Compound & Space group & Case & experimental value & Method & Remark & Result \\
\hline
Ti2Mn4Al3 & P-3m1 & - & - & r²SCAN & - & density 5.15 g/cm³; energy above competing phases 23 meV/atom; cohesive energy 3.99 eV/atom; states at Fermi level 0.46 per eV per atom \\
Mg2ZnN2 & I4/mmm & - & - & r²SCAN & - & density 3.97 g/cm³; energy above competing phases 62 meV/atom; cohesive energy 3.50 eV/atom \\
NbFeB (niobium iron boride) & P-62m & (20-21)-oriented surface & - & r²SCAN & - & surface energy 3.2 J/m² \\
Ga2Si2O7 & C2/c & - & - & GW (G0W0 from HSE06) & - & calculated band gap 7.8 eV \\
pyrite-type ZnSe2 & Pa-3 & - & - & HSE & - & calculated least direct gap 2.00 eV \\
Nb2AlC MAX phase & P63/mmc & - & - & r²SCAN & - & volume 15 Å³ per atom \\
Ti5Si4 (titanium silicide) & P41212 & - & - & r²SCAN & - & calculated band gap 0.0 eV \\
perovskite ErVO3 & - & - & - & r²SCAN & - & shear modulus 95 GPa; Young's modulus 247 GPa \\
MgAl2S4 (magnesium aluminum sulfide) & I-4 & - & MgAl2S4 (Pnma): band gap 4.33 eV (single crystal, 13 K, optical absorption) & HSE & - & calculated band gap 4.4 eV \\
pyrochlore Y2Ti2O7 & Fd-3m & (110) surface & - & r²SCAN & - & surface energy 1.3 J/m² \\
Sc2Al & P63/mmc & - & - & revTPSS & - & density 3.09 g/cm³; states at Fermi level 1.29 per eV per atom \\
Fe2Co5 & C2/m & - & - & r²SCAN & - & formation energy -0.1 eV per atom \\
Ag4TeSe2 & P1 & - & - & derived from DFT (r2SCAN) & - & band gap of the r2SCAN run from which G0W0 starts 0.49 eV \\
Ti-V-Mn compound Ti3V2Mn3 & R3m & - & - & r²SCAN & - & volume 14 Å³ per atom \\
V4SiSe4S4 & F-43m & - & - & r²SCAN & - & formation energy -1.0 eV per atom \\
La-Pd-Ga compound LaPd2Ga2 & P4/nmm & - & - & the RPA on formation and cohesion (on r2SCAN's orbitals) & - & formation energy by the RPA -0.842 eV per atom \\
Pd5Se8 (palladium selenide) & F-43m & - & - & r²SCAN & - & shear modulus 14 GPa; Young's modulus 38 GPa \\
In4AsS3 & I4/mmm & - & - & the RPA on formation and cohesion (on r2SCAN's orbitals) & from grey As & formation energy by the RPA -0.47 eV per atom \\
Ba2ScSbO6 & Fm-3m & - & - & r²SCAN & - & magnetic moment 0.0 μB per atom \\
CuCdP & F-43m & - & - & the relaxation of a second structure type (r2SCAN) & - & calculated change of the functional's gap to the ZrBeSi-type form 0.00 eV; change of volume to the ZrBeSi-type form -0.9 % \\
MnNbOF5·4H2O & P21 & - & - & r2SCAN+U+rVV10 & - & shear modulus 16 GPa; Young's modulus 37 GPa \\
cubic perovskite PbTiO3 & - & - & - & HSE & - & calculated least direct gap 2.74 eV \\
PdCrSbO6 & P42nm & - & - & r2SCAN+U & - & magnetic moment 0.0 μB per atom \\
chalcopyrite CdSiAs2 & I-42d & - & band gap 1.6 eV & HSE & - & calculated least direct gap 1.51 eV \\
orthorhombic MgSiN2 & Pna21 & - & - & DD-RSH-CAM & - & calculated excess of the least direct gap over the band gap by DD-RSH-CAM 0.46 eV \\
YFe2Si2 (yttrium iron silicide) & I4/mmm & - & - & r²SCAN & - & formation energy -0.6 eV per atom \\
Er6MnTe2 (erbium manganese telluride) & P-62m & - & - & r²SCAN & - & density 9.17 g/cm³; energy above competing phases -7 meV/atom; states at Fermi level 0.53 per eV per atom \\
Mg-Ta-Os compound MgTaOs2 & Fm-3m & (331)-oriented surface & - & r²SCAN & - & surface energy 2.9 J/m² \\
Cd3ZnTe4 (cadmium zinc telluride) & I-42m & - & - & HSE06+D3 & - & calculated least direct gap 1.83 eV; calculated band gap with spin-orbit coupling 1.52 eV; density 5.95 g/cm³; energy above competing phases 2 meV/atom \\
LiMo2O4 (lithium molybdenum oxide) & Imm2 & - & - & HSE & - & calculated band gap 1.4 eV \\
Eu3Pd3ZnAs4 & Pmmm & - & - & r²SCAN & - & largest atomic moment 6.77 μB; magnetisation 0.00 T; size of the spin polarisation at Fermi level 0.00 %; lead of parallel spins over the best other order -5 meV per magnetic atom \\
BaW2O6 & C2/m & - & - & HSE & - & magnetic moment 0.0 μB per atom \\